Simulation summary

| formula | symmetry | system | measured | functional | volume per atom [Å^3/atom] |
|---|---|---|---|---|---|
| NiCu4 | I4/m | - | - | MS-B86bl | 11.2 |
| Li2O | P42/mnm | -0.75% uniaxial strain along [100] | unstrained Li2O (Fm-3m): volume = 8.18 Å³/atom (diffraction) | r²SCAN | 9.4 |